HSE06 predicts that tetragonal copper indium telluride (CuInTe2) (I-42d) (-0.75% uniaxial strain along [001]) has a theoretical E_gap of 1.0 eV. In experiments on unstrained CuInTe2 (I-42d), the band gap is 0.96 eV.
PET-OMAD-S+D3(BJ) (machine-learned potential) predicts that gray As (R-3m) (remark: doubtful: it relaxed to a cell whose proportions differ from the given one's by over 8%) has a min. optical phonon freq. at Γ (imag. as negative) of 146.3 1/cm.